Q: What does G0W0 from r2SCAN (with r2SCAN's spin-orbit coupling added) give for Ag2Hg2SiSeS4 [C2]?
A: The calculated minimum direct band gap (G0W0+SOC) is 1.41 eV and the calculated difference between the direct and fundamental band gaps (G0W0+SOC) is 0.00 eV.

Task: estimate the r2SCAN+rVV10 result for Mg3CrGa12As16 [I-43m].
Answer: maximum local magnetic moment 2.50 Bohr magnetons, saturation magnetisation μ_0M_s 0.00 T, absolute value of the spin polarization at EF 0.00 % and energy of the lowest non-ferromagnetic order relative to the ferromagnetic state -13 meV per magnetic atom

Experimentally, WSi2 (I4/mmm) has a volume of 13.48 Å³/atom (diffraction).
Task: estimate the r2SCAN meta-GGA result for hexagonal WSi2 [P6422] (no spin).
Answer: volume 13 A^3/atom

Q: What does r2SCAN meta-GGA give for TmCu3I3Br3 [P-31m]?
A: The density ρ is 5.24 g/cm^3 and the decomposition energy ΔEd (compound minus competing phases) is 10 meV atom⁻¹.

Measurements on VO2 (monoclinic M1, P21/c) find a bulk modulus of 194 GPa (single crystal, 300 K, single-crystal XRD equation of state).
Q: What does DFT (PBEsol) give for rutile VO2 [P42/mnm]?
A: The K0 is 246 GPa.

Task: estimate the r2SCAN+rVV10 result for C3H3O3N3 [C2/c].
Answer: calculated bandgap 5.2 eV

Task: estimate the r2SCAN+rVV10 result for FeZr6Br12 [R-3].
Answer: calculated bandgap 0.0 eV

Q: What does r2SCAN meta-GGA give for Nb11WSi11B [Amm2]?
A: The volume is 15 A^3/atom.

Q: What does r2SCAN+rVV10 give for KBaInP2 [C2/m]?
A: The calculated minimum vertical gap between the valence and conduction bands is 1.67 eV.

Task: estimate the r2SCAN meta-GGA result for Li8Al [I4/mmm].
Answer: volume 19 A^3/atom

Q: What does r2SCAN+rVV10 give for Sr2BeSb2 [Pmmn]?
A: The net magnetic moment μ is 0.0 μB/atom.

Task: estimate the r2SCAN+rVV10 result for Rh3SbTe2 [Cmcm].
Answer: net magnetic moment μ 0.0 μB/atom

Task: estimate the r2SCAN meta-GGA result for BaLaTiN3 [C2/c].
Answer: volume 18 A^3/atom

Task: estimate the r2SCAN meta-GGA result for BaGd7Sc7HfO16 [Cm] (remark: the magnetic order is undecided).
Answer: maximum local magnetic moment 6.87 Bohr magnetons, saturation magnetisation μ_0M_s 0.14 T and energy of the lowest non-ferromagnetic order relative to the ferromagnetic state -4 meV per magnetic atom

Task: estimate the r2SCAN+rVV10 result for Th5Ag2Sb [I4/mcm].
Answer: density ρ 10.95 g/cm^3, decomposition energy ΔEd (compound minus competing phases) 113 meV atom⁻¹, crystal binding energy relative to isolated atoms 5.33 eV atom⁻¹ and density of states at the Fermi energy 1.15 per eV per atom

Q: What does RPBE give for Pd7PtIn2Al2 [Pm]?
A: The DFT-RPBE adsorption energy E_ads of O is 0.33 eV and the RPBE adsorption energy of CO is -1.33 eV.